Within r2SCAN, a molybdenum substitutional on vanadium in Y2VIr3 intermetallic in R-3m, No. 166 (1 of 4 replaced) is found to have a lattice constant a of 5.560 Å, a lattice constant c of 12.01 Å, a mean distance from the doped site to its 6 nearest neighbours of 2.598 Å and a change in volume per atom of 0.788 %.
Within r2SCAN, Pt substituting for Ta in Ta2VO6 in P42/mnm (1 in 8) (remark: not the ground state) is found to have a lattice constant a of 4.735 Å, a lattice constant c of 9.135 Å, a mean distance from the doped site to its 6 nearest neighbours of 2.057 Å and a change in volume per atom of -1.294 %.
A carbon substitutional on phosphorus in Zr5P2S4 in R-3m, No. 166 (1 of 6 replaced) was studied in r2SCAN+D3(BJ), where its lattice constant a equals 3.592 Å, its lattice constant c equals 55.75 Å, its mean distance from the doped site to its 6 nearest neighbours equals 2.365 Å and its change in volume per atom equals -1.620 %.
Within r2SCAN, MgAg2Sn intermetallic in P4/mmm, No. 123 is found to have a lattice constant a of 4.298 Å and a lattice constant c of 4.206 Å.
Within r2SCAN, hafnium boride (Hf2B3) in Cmcm, No. 63 is found to have a lattice constant a of 3.475 Å, a lattice constant b of 20.11 Å, a lattice constant c of 3.170 Å, a density of 11.67 g/cm³, a mean distance to the nearest neighbour of 2.101 Å and a shortest distance between two atoms of 1.824 Å.
Within r2SCAN, PtPd3 in P-6m2 is found to have a lattice constant a of 2.753 Å and a lattice constant c of 9.149 Å.
A gold substitutional on nickel (next to 4 C) in NiCsC2N2Cl in I4/mmm, No. 139 (1 of 4 replaced) was studied in r2SCAN, where its lattice constant a equals 7.161 Å, its lattice constant c equals 11.35 Å, its mean distance from the doped site to its 4 nearest neighbours equals 2.059 Å and its change in volume per atom equals 4.749 %.
Within r2SCAN, yttrium indium zinc sulfide (YInZnS3) in Cmcm, No. 63 is found to have a lattice constant a of 3.947 Å, a lattice constant b of 14.13 Å and a lattice constant c of 10.55 Å.
Within r2SCAN, lithium iron tungsten oxide (LiFeW2O8) in C2/c, No. 15 (remark: not the ground state) is found to have a lattice constant a of 9.284 Å, a lattice constant b of 11.46 Å and a lattice constant c of 4.892 Å. Measurements on it find a = 9.3, b = 11.43, c = 4.907 Å (monoclinic wolframite-type double tungstate, 300 K, powder X-ray diffraction, on the paper's own axes).
A phosphorus substitutional on nitrogen (site 2 of 4) in W5Ti2C3N4 in P3m1, No. 156 (doped with 25% phosphorus) was studied in r2SCAN, where its lattice constant a equals 2.931 Å, its lattice constant c equals 20.38 Å, its mean distance from the doped site to its 6 nearest neighbours equals 2.455 Å and its change in volume per atom equals 5.965 %.
A zirconium substitutional on scandium (site 1 of 3) in ordered Sc0.5Al0.5N in P4mm, No. 99 (1 of 12 replaced) was studied in r2SCAN, where its lattice constant a equals 3.073 Å, its lattice constant c equals 12.74 Å, its mean distance from the doped site to its 6 nearest neighbours equals 2.171 Å and its change in volume per atom equals 0.488 %.
Sn substituting for Al in Co3Al3Si4 in Im-3m (1 in 12) was studied in r2SCAN, where its lattice constant a equals 8.075 Å, its mean distance from the doped site to its 4 nearest neighbours equals 2.467 Å and its change in volume per atom equals 1.428 %.
Within HSE06, a copper substitutional on aluminum in α-alumina (1 of 16 replaced) is found to have a lattice constant a of 4.766 Å, a lattice constant c of 13.01 Å, a mean distance from the doped site to its 6 nearest neighbours of 1.966 Å and a change in volume per atom of 0.691 %.
Within PBEsol, Co8Pd intermetallic in I4/mmm, No. 139 is found to have a lattice constant a of 7.476 Å and a lattice constant c of 3.525 Å.
Within PBEsol, CuSO4 (copper sulfate) in P-42c, No. 112 is found to have a lattice constant a of 4.695 Å and a lattice constant c of 7.170 Å.
Within r2SCAN, Hf substituting for Sc (11-fold site) in Sc6RuTe2 in P31m (1 in 18) is found to have a lattice constant a of 7.768 Å, a lattice constant c of 3.821 Å, a mean distance from the doped site to its 11 nearest neighbours of 3.177 Å and a change in volume per atom of -0.379 %.
A chlorine substitutional on fluorine (site 1 of 2) in Cd4OF6 in P42/nmc, No. 137 (1 of 24 replaced) was studied in HSE06, where its lattice constant a equals 7.599 Å, its lattice constant c equals 5.495 Å, its mean distance from the doped site to its 4 nearest neighbours equals 2.529 Å and its change in volume per atom equals 2.535 %.
tantalum molybdenum selenide (TaMoSe4) in C2/m, No. 12 was studied in r2SCAN+D3(BJ), where its lattice constant a equals 26.36 Å, its lattice constant b equals 3.385 Å, its lattice constant c equals 5.871 Å, its density equals 7.707 g/cm³, its mean distance to the nearest neighbour equals 2.550 Å and its β of the conventional cell equals 102.7 °.
Within r2SCAN, Si substituting for Sb in BaCuSb in P63/mmc (1 in 8) is found to have a lattice constant a of 4.544 Å, a lattice constant c of 9.681 Å, a mean distance from the doped site to its 3 nearest neighbours of 2.403 Å and a change in volume per atom of -1.203 %.
Within r2SCAN, a boron substitutional on zinc (site 6 of 7) in Zn7MgSe2Te6 in Cm, No. 8 (1 of 14 replaced) is found to have a lattice constant a of 14.06 Å, a lattice constant b of 4.284 Å, a lattice constant c of 14.61 Å, a mean distance from the doped site to its 4 nearest neighbours of 2.279 Å and a change in volume per atom of -1.921 %.
Within r2SCAN, magnesium silver titanium selenide (MgAg2TiSe4) in I-4, No. 82 is found to have a lattice constant a of 6.014 Å and a lattice constant c of 11.53 Å.
Within r2SCAN, wurtzite-derived beryllium silicon nitride is found to have a lattice constant a of 4.971 Å, a lattice constant b of 5.741 Å and a lattice constant c of 4.673 Å. Experiment gives BeSiN2 (Pna21) a = 4.977, b = 5.747, c = 4.674 Å (diffraction, on the paper's own axes).
SnHf2GeO8 in Pmmm, No. 47 was studied in r2SCAN, where its lattice constant a equals 3.130 Å, its lattice constant b equals 6.642 Å and its lattice constant c equals 6.749 Å.
Within r2SCAN, a silicon substitutional on aluminum in Ag5Al intermetallic in Cm, No. 8 (1 of 6 replaced) is found to have a lattice constant a of 10.61 Å, a lattice constant b of 2.912 Å, a lattice constant c of 6.809 Å, a mean distance from the doped site to its 12 nearest neighbours of 2.849 Å and a change in volume per atom of -0.136 %.
hafnium platinum germanide (Hf6PtGe2) in P31m, No. 157 was studied in r2SCAN, where its lattice constant a equals 7.547 Å and its lattice constant c equals 3.586 Å.
tantalum molybdenum niobium carbide (Ta9MoNb2C6) in P3m1, No. 156 (pair in the middle configuration) was studied in r2SCAN, where its lattice constant a equals 6.221 Å, its lattice constant c equals 14.76 Å and its shortest distance between the two Mo atoms equals 4.366 Å.
Te substituting for Se (site 2 of 2) in a sheet of Pt2SSe3 (1 in 12) was studied in r2SCAN, where its lattice constant a equals 6.364 Å, its lattice constant b equals 7.345 Å, its height between the outermost atoms equals 2.949 Å, its mean distance from the doped site to its 3 nearest neighbours equals 2.643 Å and its change in area per atom equals 0.840 %.
Within r2SCAN, an yttrium substitutional on zirconium in Be17Zr2 intermetallic in R-3m, No. 166 (1 of 4 replaced) is found to have a lattice constant a of 7.561 Å, a lattice constant c of 11.05 Å, a mean distance from the doped site to its 19 nearest neighbours of 2.820 Å and a change in volume per atom of 2.040 %.
Within r2SCAN, Sr2Ga3 intermetallic in Cmcm, No. 63 is found to have a lattice constant a of 4.785 Å, a lattice constant b of 26.98 Å, a lattice constant c of 4.320 Å, a density of 4.579 g/cm³, a mean distance to the nearest neighbour of 2.860 Å and a shortest distance between two atoms of 2.491 Å.
Within r2SCAN+D3(BJ), Sn2Pt2S7Se in Pm is found to have a lattice constant a of 6.247 Å, a lattice constant b of 3.627 Å and a lattice constant c of 11.25 Å.
RhCoNiAl3 intermetallic in P4mm, No. 99 was studied in PBEsol, where its lattice constant a equals 2.909 Å and its lattice constant c equals 8.574 Å.
Zr2TaSe5Te in Cm was studied in r2SCAN+D3(BJ), where its lattice constant a equals 19.28 Å, its lattice constant b equals 3.699 Å, its lattice constant c equals 6.372 Å, its density equals 6.474 g/cm³, its mean distance to the nearest neighbour equals 2.656 Å and its β of the conventional cell equals 90.09 °.